DFT results

1. Na2W2O7 (space group Ima2): DFT-r2SCAN atomic volume 13 Å3/atom; vs measured: Na2W2O7 (Cmce): volume = 14.36 Å³/atom (diffraction)
2. YMoN2 (space group Pnma): DFT-r2SCAN atomic volume 12 Å3/atom
3. CuPN2 (space group I-42d): DFT-r2SCAN atomic volume 10 Å3/atom
4. Mg₂TaN₂ (space group P3̄m1): r²SCAN+rVV10 atomic volume 12 Å3/atom
5. PaAuGe (space group Pnma): DFT-r2SCAN atomic volume 21 Å3/atom
6. CaDy16ZrSe9S18 (space group P1): DFT-r2SCAN atomic volume 27 Å3/atom
7. CoNiB (space group Fmmm): DFT-r2SCAN atomic volume 9 Å3/atom
8. CsMnCrF₇ (space group C2): r²SCAN+U atomic volume 15 Å3/atom
9. ScTc₂ (space group P6₃/mmc): DFT-r2SCAN atomic volume 17 Å3/atom
10. NiPtO₃ (space group P2₁/c): DFT-r2SCAN atomic volume 10 Å3/atom
11. Ba₂PbTi₄SnO₁₂ (space group Pmm2): DFT-r2SCAN atomic volume 13 Å3/atom
12. InRhS₃ (space group R3c): r²SCAN+rVV10 atomic volume 19 Å3/atom
13. LiLu₂AgMg₈S₁₂ (space group C2): DFT-r2SCAN atomic volume 18 Å3/atom
14. LiZn2GeO4 (space group I-42m): DFT-r2SCAN atomic volume 12 Å3/atom
15. La₄NiOs₇ (space group R3̄m): DFT-r2SCAN atomic volume 19 Å3/atom
16. K3In3Ge12Si8 (space group Pm-3n): DFT-r2SCAN atomic volume 24 Å3/atom